{"formula": "Al2Zn4In", "sg": "C2/m, monoclinic", "xc": "DFT (PBEsol)", "mean bond length between the In site and its 20 nearest neighbours [Å]": 3.290}
{"formula": "NiCuH3", "sg": "Pm-3m, cubic", "xc": "MS1", "average DOS within approximately ±0.2 eV of the Fermi level [states/eV per atom]": 0.149}
{"formula": "Ti2Li", "sg": "I4/mmm", "xc": "HSE06 hybrid DFT", "calculated E_g [eV]": 0.00}
{"formula": "Ti2Sn", "sg": "P63/mmc", "case": "at 4 GPa", "xc": "vdW-DF3-opt2", "calculated E_g [eV]": 0.00}
{"formula": "ordered Hg0.8Mg0.2S", "sg": "R-3m, rhombohedral", "xc": "r2SCAN meta-GGA", "crystal density [g/cm³]": 8.018, "mean nearest-neighbour (NN) spacing [Å]": 2.716, "a-axis lattice constant [Å]": 3.860, "c [Å]": 47.52, "mean bond length between the Hg site and its 6 nearest neighbours [Å]": 2.757}
{"formula": "PdCs2H6", "sg": "Fm-3m, cubic", "case": "under an applied pressure of 3 GPa", "xc": "DD-PBE0", "calculated E_g [eV]": 5.54}
{"formula": "wurtzite CdSe", "case": "under biaxial strain of +1% in the (10-10) plane", "xc": "HSE06 hybrid DFT", "calculated E_g [eV]": 1.45, "expt.": "unstrained CdSe (hexagonal, P63mc): band gap = 1.7 eV"}
{"formula": "wurtzite MgTe", "sg": "P63mc, hexagonal", "xc": "HSE06+BSE", "refractive index at λ = 589 nm from the Bethe–Salpeter equation": 2.741}
{"formula": "AlZnMgCa", "sg": "F-43m, cubic", "xc": "r2SCAN meta-GGA", "remark": "without LO-TO splitting", "highest Γ-point phonon frequency [cm-1]": 259}
{"formula": "Sr3Sc2O5S", "sg": "P4/mmm", "xc": "r2SCAN meta-GGA", "remark": "doubtful", "average electron effective mass [mₑ]": 0.66}
{"formula": "Al3Mn4Si", "sg": "P4/mmm, tetragonal", "xc": "DFT (PBEsol)", "total magnetic moment per atom [μB/atom]": 0.76}
{"formula": "Hf3C2N", "sg": "P-3m1, trigonal", "xc": "DFT (PBEsol)", "elastic tensor component C44 [GPa]": 208.9, "free-carrier plasma energy averaged over all directions [eV]": 5.471, "intraband plasma energy for polarisation parallel to the basal plane [eV]": 5.910, "c-axis unscreened plasma energy [eV]": 4.468, "ρ_0λ averaged over transport directions [10⁻¹⁶ Ω m²]": 15.35, "basal-plane resistivity scaling figure of merit (ρ_0λ) [10⁻¹⁶ Ω m²]": 13.16}
{"formula": "HgZnRh4Nb2", "sg": "Cmmm, orthorhombic", "xc": "PET-MAD-S 1.6 (machine-learned potential)", "remark": "doubtful: it relaxed to a cell whose proportions differ from the given one's by over 8%", "polycrystalline shear modulus in the Voigt-Reuss-Hill approximation [GPa]": 74.37, "VRH Young's modulus [GPa]": 200.0, "frequency of the highest optical mode at Γ in the computed cell [cm-1]": 231.6, "mixing enthalpy with respect to I4/mmm NbRh2Zn and I4/mmm NbRh2Hg [meV/atom]": 9.325, "ν_VRH": 0.345, "aggregate compressional wave velocity V_P [km s⁻¹]": 5.195}
{"formula": "Cs3AuO", "sg": "Pm-3m", "xc": "DFT-LDA", "enthalpy of formation [eV/atom]": -0.75}
{"formula": "Ti3WSi3Ge", "sg": "Pm, monoclinic", "xc": "HSE06 hybrid DFT", "calculated E_g [eV]": 0.00}
{"formula": "AgFrF5", "sg": "C2/m, monoclinic", "xc": "DFT (PBEsol)", "average DOS within approximately ±0.2 eV of the Fermi level [states/eV per atom]": 0.073, "polycrystalline shear modulus in the Voigt-Reuss-Hill approximation [GPa]": 8.01, "VRH Young's modulus [GPa]": 21.28, "ν_VRH": 0.328, "aggregate compressional wave velocity V_P [km s⁻¹]": 2.400, "polycrystalline shear wave velocity [km s⁻¹]": 1.214}
{"formula": "moganite (SiO2)", "case": "(010) in-plane biaxial strain of +1.5%, no out-of-plane cell relaxation", "xc": "BKS (force field)", "remark": "doubtful", "strain energy per atom [meV/atom]": 3.553, "half-trace of the in-plane stress tensor (compression negative) [GPa]": 3.061}
{"formula": "AgNaTe", "sg": "F-43m, cubic", "xc": "AM05", "lowest ω_opt(Γ) (< 0 if imaginary) [cm-1]": 76.43}
{"formula": "Rb2TeO3", "sg": "P321", "case": "+1.5% biaxial strain in the (0001) plane", "xc": "DFT (PBEsol)", "mean atomic volume [Å^3/atom]": 23.1, "expt.": "unstrained Rb2TeO3 (C2/m): volume = 22.73 Å³/atom (diffraction)"}
{"formula": "Sc2CoIn", "sg": "P4/mmm", "case": "-0.5% biaxial strain in the (100) plane", "xc": "r2SCAN meta-GGA", "lowest ω_opt(Γ) (< 0 if imaginary) [cm-1]": 123.0}
{"formula": "SrOBr", "sg": "C2/m, monoclinic", "xc": "DFT-LDA", "remark": "without LO-TO splitting", "highest Γ-point phonon frequency [cm-1]": 891}
{"formula": "Hg3BeSeTe3", "sg": "Pmm2", "xc": "r2SCAN meta-GGA", "mean atomic volume [Å^3/atom]": 30.4}
{"formula": "Zr3SeTe5", "sg": "P3m1", "case": "+1.6% biaxial strain in the (0001) plane", "xc": "HSE06+D3(BJ)", "average DOS within approximately ±0.2 eV of the Fermi level [states/eV per atom]": 0.168, "strain energy per atom [meV/atom]": 4.579, "half-trace of the in-plane stress tensor (compression negative) [GPa]": 1.636}
{"formula": "In3AlAsSb3", "sg": "Pmm2, orthorhombic", "xc": "r²SCAN+D4", "remark": "doubtful: the gap is so narrow that the bands may be inverted", "average electron effective mass [mₑ]": 0.04}